Simulation summary

| formula | symmetry | system | measured | method | remark | result |
|---|---|---|---|---|---|---|
| Ca2HgNAs | P4/mmm, tetragonal | - | - | LDA (VWN) | - | density of states within about 0.2 eV of the Fermi level 0.244 states/eV per atom |
| BeZnTe2 | P-4m2, tetragonal | +1.6% uniaxial deformation along [110], cell otherwise fixed | - | DFT (r2SCAN) | - | calculated band gap 2.1 eV |
| zinc-blende magnesium telluride | - | ε_[001] = -3.6%, uniaxial | unstrained MgTe (F-43m): band gap 3.6 eV | DFT (PBEsol) | - | calculated band gap 2.3 eV |
| Ga4Al3P7 | R3m, rhombohedral | - | - | DFT (r2SCAN) | - | lowest optical phonon at the zone centre (negative if imaginary) 50.03 cm⁻¹; mean lattice thermal conductivity at 300 K 51.68 W/(m K); lattice thermal conductivity across the c axis at 300 K 61.50 W/(m K); lattice thermal conductivity along the c axis at 300 K 32.05 W/(m K); mean lattice thermal conductivity at 300 K with a single isotope of each element 53.64 W/(m K) |
| InAl3P3Sb | Amm2, orthorhombic | - | - | DFT (r2SCAN) | - | calculated band gap 0.2 eV |
| ScSeF | C2/m, monoclinic | under biaxial strain of +2.25% in the (001) plane | - | PBEsol0 | - | calculated smallest direct gap 3.417 eV |
| AlB2-type TaB2 | P6/mmm | - | resistivity 32.5 μΩ cm (300 K) | DFT (r2SCAN) | - | resistivity at 300 K 12 μΩ cm |
| K4Sr4AsPBi2 | I4mm, tetragonal | - | - | DFT (PBEsol) | - | formation energy -0.7 eV per atom |
| Hg2B | P-3m1, trigonal | - | - | OFR2 | - | formation energy 0.4 eV per atom |
| 2H-cuprous aluminate | P63/mmc, hexagonal | - | volume 9.99 Å³/atom (diffraction) | PET-MAD-S 1.6 (machine-learned potential) | - | volume 10 Å³ per atom |
| Hf2ZrSiO8 | I-42m, tetragonal | at the lattice parameters of Hf2ZrGeO8 | - | DFT (PBEsol) | - | calculated band gap 4.1 eV |
| CoNi2Ag | R-3m, rhombohedral | - | - | EAM (force field) | without LO-TO splitting | highest zone-center phonon frequency 282 cm⁻¹ |
| Mg4InGaP2N8 | Pm | - | - | MACE-MPA-0 (machine-learned potential) | - | formation energy -0.8 eV per atom |
| CuAl5 | I4/mcm, tetragonal | - | - | DFT (r2SCAN) | - | density 3.409 g/cm³; mean distance to the nearest neighbour 2.569 Å; lattice constant a 6.204 Å; lattice constant c 10.04 Å; mean distance from the Cu site to its 10 nearest neighbours 2.580 Å |
| TaTiNi2Ge4 | P4mm | at 10 GPa | - | DFT (r2SCAN) | - | net magnetic moment 0.2 μB per atom |
| PtTiCuAl | P42/mmc | - | - | DFT (PBEsol) | - | elastic constant C13 164.4 GPa; elastic constant C33 175.2 GPa; elastic constant C44 113.3 GPa; largest spin moment on one atom 0.475 μB; Poisson's ratio (Hill average) 0.363; longitudinal speed of sound in a polycrystal 4.954 km/s |